Within rMS-RPBEl, Pb$_2$RuTaO$_6$ (space group P4/mmm, #123) is found to have a DOS within ~0.2 eV of E$_F$ of 0.228 states/eV per atom, a spin polarization near the Fermi level of -87.42 % and a largest local spin magnetic moment μ$_{spin}$ of 0.761 μB.

Within rVV10, C7H5As (space group Pc) is found to have a bulk modulus K of 9 GPa.

Within TASK, NaC$_9$H$_7$O$_7$ (space group P$\bar{1}$, #2) (-1.5% strain applied along the [001] axis) (remark: doubtful) is found to have a m$_h$* (harmonic average over directions) of 3.076 m_0.

NbAu (space group P4/mmm, #123) was studied in HSE06, where its formation energy from the elements equals -0.10 eV per atom.

Within r2SCAN+rVV10, ordered W$_{0.25}$Mo$_{0.75}$Se$_{0.75}$Te$_{1.25}$ (space group P3m1, #156) ((0001)-plane biaxial strain: -1.5%) is found to have a calculated smallest valence-to-conduction band gap at the same k-point of 1.000 eV.

Within rev-vdW-DF2, H4GeNCl3 (space group R3) (remark: doubtful: it relaxed to a cell whose proportions differ from the given one's by over 8%) is found to have an atomic volume of 17.0 Å^3/atom.

NbTi$_2$SiC$_4$ (space group P3m1, #156) was studied in MACE-MPA-0 (machine-learned potential) (remark: without LO-TO splitting), where its maximum zone-center phonon frequency (no LO-TO splitting) equals 562 cm-1.

Within LDA, In7N3As3Sb (space group Imm2) (remark: doubtful: it includes the strain energy of another functional's geometry) is found to have a formation energy from the elements of -0.06 eV per atom.

Na$_2$CdGeS$_4$ (space group I$\bar{4}$2m, #121) was studied in HSE06, where its CBM effective mass equals 0.27 m_0.

Nb$_6$C$_5$N (space group P$\bar{3}$1m, #162) was studied in r2SCAN, where its atomic volume equals 11.1 Å^3/atom.

Within LDA, VRe (space group Pm-3m) (remark: doubtful: it includes the strain energy of another functional's geometry) is found to have a formation energy from the elements of -0.34 eV per atom.

Measurements on C10H7F2N3O (P-1) at ambient pressure find a volume of 10.66 Å³/atom (294 K, diffraction). C$_{10}$H$_7$F$_2$N$_3$O (space group P$\bar{1}$, #2) (pressurized to 1.5 GPa) was studied in rVV10, where its atomic volume equals 9.2 Å^3/atom.

HfZrVSe$_6$ (space group R3, #146) was studied in r2SCAN+D3(BJ), where its DOS within ~0.2 eV of E$_F$ equals 0.364 states/eV per atom, its spin polarization near the Fermi level equals 70.74 % and its largest local spin magnetic moment μ$_{spin}$ equals 1.467 μB.

BaIn$_4$As$_2$ (space group C2/m, #12) was studied in PBEsol, where its formation energy from the elements equals -0.29 eV per atom.

Within evGW0@r2SCAN, Ca$_3$ZnO$_4$ (space group Amm2, #38) is found to have an onset energy of strong light absorption (abs. coeff. 10/μm) of 5.204 eV, a 589 nm reflectivity of 7.349 %, a n at 589 nm of 1.744, an Im(ñ) at 589 nm of 0.000, a n at 193 nm of 1.895 and an Im(ñ) at 193 nm of 0.269.

Within r2SCANh, methane (space group I$\bar{4}$3m, #217) (pressurized to 0.5 GPa) is found to have a calculated smallest valence-to-conduction band gap at the same k-point of 9.395 eV.

Within MACE-MPA-0+D3(BJ) (machine-learned potential), Li$_{14}$Mn$_2$O$_9$ (space group P$\bar{3}$, #147) ((0001)-plane biaxial strain: +2%) is found to have an elastic strain energy of 3.282 meV/atom and a ⟨σ$_∥$⟩ (tension positive) of 2.691 GPa.

ScMn$_2$ (space group Fd$\bar{3}$m, #227) (in the unit cell of ScOs$_2$) was studied in HSE06, where its net magnetization equals 2.04 μB/atom.

In$_5$GaSb$_5$As (space group P3m1, #156) ((0001)-plane biaxial strain: +0.75%) was studied in HSE12, where its calculated smallest valence-to-conduction band gap at the same k-point equals 0.164 eV.

ordered Ga$_{0.4}$Al$_{0.6}$P$_{0.2}$As$_{0.8}$ (space group Imm2, #44) was studied in HLE17, where its calculated smallest valence-to-conduction band gap at the same k-point equals 1.748 eV.

Within HSE06, Pt$_7$Co (space group Fm$\bar{3}$m, #225) (remark: doubtful) is found to have an atomic volume of 14.9 Å^3/atom.

Within GLLB-SC, ordered Mg$_{0.25}$Cd$_{0.75}$S$_{0.875}$Se$_{0.125}$ (space group P3m1, #156) is found to have a m$_h$* (harmonic average over directions) of 0.552 m_0.

Within LDA, Pt$_2$MoS$_4$Se$_2$ (space group P$\bar{6}$m2, #187) is found to have a DOS within ~0.2 eV of E$_F$ of 0.441 states/eV per atom.

Within r2SCAN+D3(BJ), In$_2$B$_4$N$_3$As$_3$ (space group Amm2, #38) is found to have a formation energy from the elements of 0.35 eV per atom.